First-principles data

Task: estimate the GGA-PBEsol result for Mg2Cd2TeS3 (Cm).
Answer: formation energy per atom -0.90 eV/atom

Q: What does r2SCAN meta-GGA give for YMgZnAl (F-43m) (at 1.5 GPa)?
A: The average volume per atom is 19.9 Å3/atom.

Task: estimate the HSE06 hybrid DFT result for Y₂PdAl₆ (P-3m1, trigonal).
Answer: calculated E_gap 0.00 eV

Task: estimate the r2SCAN meta-GGA result for BaSnS2 (P21/m).
Answer: formation energy per atom -1.43 eV/atom

Task: estimate the vdW-DF-cx result for LiYPtSi (F-43m, cubic).
Answer: lowest zone-center optical phonon frequency (negative if imaginary) 146.6 cm-1

Q: What does GGA-PBEsol give for BeHF (I2₁2₁2₁, orthorhombic) (-3% biaxial strain in the (100) plane)?
A: The static k value is 3.7.

Q: What does DD-r²SCANH give for ordered Cs₁.₅Rb₀.₅LiP (Pm, monoclinic)?
A: The calculated minimum direct band gap is 2.192 eV.

Q: What does HSE06 hybrid DFT give for ordered In₀.₂₅Al₀.₇₅Sb₀.₅As₀.₅ (Cm, monoclinic) (-0.8% biaxial strain in the (010) plane)?
A: The calculated minimum direct band gap is 0.713 eV, the energy relative to the unstrained structure is 1.384 meV per atom and the half-trace of the in-plane stress tensor (compression negative) is -1.018 GPa.

Q: What does HISS give for NiC2N2SeS (Cm)?
A: The magnetization M is 0.29 μB/atom.

Task: estimate the GGA-PBEsol result for Y₃IrNi₂Al₃ (P-62m, hexagonal).
Answer: average volume per atom 18.1 Å3/atom

Task: estimate the MACE-MPA-0 (machine-learned potential) result for TiNb₂C₂ (R-3m, rhombohedral).
Answer: lowest zone-center optical phonon frequency (negative if imaginary) 120.5 cm-1

Q: What does rMS-RPBEl give for TaAu (P4/nmm, tetragonal) (4 + 4 superlattice)?
A: The average volume per atom is 17.4 Å3/atom.

Q: What does rev-vdW-DF2 give for Ni₂B (dinickel boride) (I4/mcm, tetragonal)?
A: The near-Fermi-level density of states (DOS, window half-width ≈ 0.2 eV) is 0.608 states/eV per atom.

Q: What does rev-vdW-DF2 give for BaSrZnAsSb (Pm, monoclinic) (remark: doubtful: the gap is so narrow that the bands may be inverted)?
A: The reciprocal of the direction-averaged inverse hole effective mass is 0.130 mₑ.

Task: estimate the GGA-PBEsol result for Bi2Sb4As3Se3 (P-1).
Answer: near-Fermi-level density of states (DOS, window half-width ≈ 0.4 eV) 0.456 states/eV per atom and highest zone-center phonon frequency of the computed cell 155.7 cm-1

Task: estimate the MS1 result for SrAg2S2 (P-3m1).
Answer: formation energy per atom -0.91 eV/atom

Q: What does GGA-PBEsol give for Ag2ZnGeSe3S (Cm)?
A: The formation energy per atom is -0.29 eV/atom.

Q: What does r²SCAN+rVV10 give for Sn2TiS2Se4 (P-3m1) (remark: without LO-TO splitting)?
A: The highest optical phonon frequency at Γ is 310 cm-1.

Task: estimate the r2SCAN meta-GGA result for Zn₃Y (Pm-3m, cubic).
Answer: near-Fermi-level density of states (DOS, window half-width ≈ 0.2 eV) 0.745 states/eV per atom, average Fermi velocity 5.467 10⁵ m/s, Drude plasma energy ħω_p averaged over directions 6.477 eV and orientationally averaged ρλ figure of merit 7.995 10⁻¹⁶ Ω m²

Task: estimate the r2SCAN meta-GGA result for CsRb5Au4I2 (C2).
Answer: highest zone-center phonon frequency of the computed cell 95.44 cm-1 and formation energy referenced to the Immm phases of Cs₃Au₂I and Rb₃Au₂I 1.267 meV per atom

Q: What does GGA-PBEsol give for Rb2AuCuSe2 (C2/m)?
A: The lowest zone-center optical phonon frequency (negative if imaginary) is 24.46 cm-1, the average electronic part of the relative permittivity is 5.128 and the long-wavelength refractive index n_∞ averaged over polarisation directions is 2.265.

Task: estimate the TASK result for SrBaNI (P6₃mc, hexagonal).
Answer: calculated minimum direct band gap 2.705 eV

Task: estimate the r²SCAN+rVV10 result for TlCdFBr₂ (P2₁/m, monoclinic) (+1% biaxial strain in the (001) plane, other dimensions held).
Answer: mean distance to the closest neighbouring atom 2.514 Å, shortest Br–neighbor distance in the first coordination shell 2.727 Å and distance from Br to its farthest first-shell neighbor 2.845 Å

Q: What does GGA-PBEsol give for BaAgGa3 (I-4m2)?
A: The near-Fermi-level density of states (DOS, window half-width ≈ 0.2 eV) is 0.446 states/eV per atom, the arithmetic mean of the Voigt and Reuss shear moduli is 29.43 GPa, the Young's modulus E in the Hill approximation is 75.29 GPa, the elastic stiffness c11 is 96.84 GPa, the elastic stiffness c12 is 23.93 GPa and the elastic stiffness c13 is 46.08 GPa.

Task: estimate the GGA-PBEsol result for ordered Ga₀.₅Al₀.₅N (P4/mmm, tetragonal).
Answer: lowest zone-center optical phonon frequency (negative if imaginary) 223.4 cm-1, average electronic part of the relative permittivity 6.497, κ_l,avg (300 K) 25.58 W/m-K, basal-plane (⊥ c) lattice thermal conductivity at room temperature 26.54 W/m-K, c-axis lattice thermal conductivity at room temperature 23.66 W/m-K and Tr(κ_L)/3 at room temperature with zero isotopic mass variance 25.73 W/m-K
In experiments on Ga0.5Al0.5N (alloy, P63mc), the electronic permittivity is 4.4 (film, in the basal plane, infrared ellipsometry).

Task: estimate the r2SCAN meta-GGA result for Sr₂FeAuO₆ (R-3, rhombohedral) (remark: not the ground state; doubtful).
Answer: average volume per atom 12.3 Å3/atom

Task: estimate the HSE06 hybrid DFT result for CsK₃BeBi₂ (R3m, rhombohedral).
Answer: average volume per atom 45.3 Å3/atom

Q: What does HSE06 hybrid DFT give for BaPdInSi₂ (I4mm, tetragonal)?
A: The formation energy per atom is -0.48 eV/atom.

Task: estimate the HSE06 hybrid DFT result for Ca₂TiO₄ (I4/mmm, tetragonal).
Answer: a-axis length 3.816 Å, length of lattice vector c 11.90 Å, density 3.682 g/cm^3, mean distance to the closest neighbouring atom 2.019 Å and Ti–neighbour distance averaged over the 6 closest atoms 1.925 Å

Task: estimate the GGA-PBEsol result for In2Te (C2/m) (-4.5% biaxial strain in the (001) plane, other dimensions held).
Answer: near-Fermi-level density of states (DOS, window half-width ≈ 0.2 eV) 0.344 states/eV per atom, energy relative to the unstrained structure 36.97 meV per atom and half-trace of the in-plane stress tensor (compression negative) -4.421 GPa

Q: What does HSE03 give for LiICl2 (R-3m)?
A: The lowest zone-center optical phonon frequency (negative if imaginary) is -124.2 cm-1.

Q: What does GGA-PBEsol give for OsGa₃ (P4₂/mnm, tetragonal) (+2.4% biaxial strain in the (001) plane, other dimensions held)?
A: The energy relative to the unstrained structure is 19.72 meV per atom and the half-trace of the in-plane stress tensor (compression negative) is 7.029 GPa.